Simulation summary

Ag2Li2TiS4 (space group I-42m), -1% uniaxial strain along [001] | PBEsol | theoretical band gap Eg 1.69 eV
NbCu3Al2 (space group P63/mmc) | PBEsol+DMFT | theoretical band gap Eg 0.00 eV
PbSnS2 (space group Amm2), +1% biaxial strain in the (001) plane, other dimensions held | MS0 | me* 0.22 m_e
Mg2HgZnSeTe3 (space group P1) | PET-OMat-S (machine-learned potential) | G_VRH 14.69 GPa | VRH-averaged elastic modulus E 38.97 GPa | highest zone-center phonon frequency of the computed cell 274.3 cm-1 | energy difference ΔE with respect to the Pmm2 ordered configuration -10.15 meV/atom | VRH Poisson's ratio 0.327 | polycrystalline longitudinal sound velocity 3.366 km/s
Al4TeSeS2 (space group P1) | HSE06+D3 | theoretical band gap Eg 2.06 eV
NaYIn2I6 (space group R3) | PET-OMat-S (machine-learned potential) | compression modulus 11 GPa
Al2BP2As (space group I-4m2) | PBEsol | mean atomic volume 18.0 A^3/atom
MgAt2 (space group I-42d) | PET-MAD-S 1.6 (machine-learned potential) (remark: doubtful: it relaxed to a cell whose proportions differ from the given one's by over 8%) | mean atomic volume 43.9 A^3/atom
Co2Pd2Fe3 (space group I4mm) | HSE06 | density of states within about 0.2 eV of the Fermi energy 0.295 states/eV per atom | spin polarization P close to the Fermi level -36.35 % | maximum spin magnetic moment on a single atom 3.376 μB
Co3Ge (space group Fm-3m) | WC | magnetic moment per atom 0.95 μ_B/atom
Mg4Ga2N (space group I41/amd) | r²SCAN | mean atomic volume 16.0 A^3/atom
MgCdZnHgS4 (space group Pmm2) | PBEsol | softest optical mode frequency at q = 0 (negative if unstable) 29.62 cm-1
L10 NiPt (space group P4/mmm) | PBEsol+SOC | magnetic moment per atom 0.37 μ_B/atom; vs lab value: Ni0.5Pt0.5 (alloy, Fm-3m): saturation moment per atom = 0.22 μB (average moment per atom)
SrCaPb (space group Pnma), +2.4% shear strain between [010] and [001] | PBEsol | strain energy 1.466 meV/atom | shear component of the stress tensor 0.565 GPa
Pt2Ni9Ge (space group I4/mmm), I4/mmm order with 56% unlike pairs | PBEsol | mean atomic volume 11.4 A^3/atom
MgPb3SnTe5 (space group R3m) | MACE-MPA-0 (machine-learned potential) (remark: without LO-TO splitting) | highest optical phonon frequency at Γ 199 cm-1
Sc6CoZn5 (space group Immm) | PET-OMat-S (machine-learned potential) (remark: without LO-TO splitting) | highest optical phonon frequency at Γ 238 cm-1
Mn4Co8ZnIn3 (space group Pm-3m), +1% biaxial strain in the (110) plane, other dimensions held | HSE06 | magnetic moment per atom 1.78 μ_B/atom
Co5Cu7 (space group Cmmm) | PBEsol | mean atomic volume 10.9 A^3/atom
AgZn2GaO4 (space group I-42m), at 8 GPa | MS0 | theoretical lowest direct bandgap 0.532 eV
TiNb2AlC2 (space group P63/mmc) | PET-OMAD-S (machine-learned potential) (remark: without LO-TO splitting) | highest optical phonon frequency at Γ 640 cm-1
TiMoSi2C4 (space group P3m1) | PBEsol | mean atomic volume 11.6 A^3/atom
Mg2Zr2PdPtIn2 (space group P-4m2) | r²SCAN+rVV10 | density of states within about 0.2 eV of the Fermi energy 0.344 states/eV per atom
MgRuIn (space group Amm2), -2.4% biaxial strain in the (001) plane | r²SCAN | longest In bond length in the first coordination shell 3.566 Å | lattice strain perpendicular to the (001) planes 1.830 %
Ca2SbTaO6 (space group R-3), at 6 GPa | GW (G₀W₀@PBEsol) | theoretical lowest direct bandgap 2.021 eV
CI2Se4 (space group Pna21), at 6 GPa | HISS (remark: doubtful) | direction-averaged hole mass mh (harmonic mean) 1.374 m_e
Rh3Ni5 (space group Cmmm) | TM (remark: doubtful: it includes the strain energy of another functional's geometry) | E_form 0.06 eV per atom
Sc2GeO5 (space group C2/c) | SG4 (remark: doubtful) | direction-averaged hole mass mh (harmonic mean) 2.744 m_e
Lu4Sc2RhO12 (space group P1) | r²SCAN | maximum spin magnetic moment on a single atom 1.352 μB
CsNa2P (space group Fm-3m) | LDA | mean atomic volume 25.3 A^3/atom
silica (space group Cc) | non-SCC DFTB (tight binding) | mean atomic volume 14.3 A^3/atom; vs lab value: volume = 14.65 Å³/atom (diffraction)
UFeGa5 (space group P4/mmm) | AM05 | magnetic moment per atom 0.16 μ_B/atom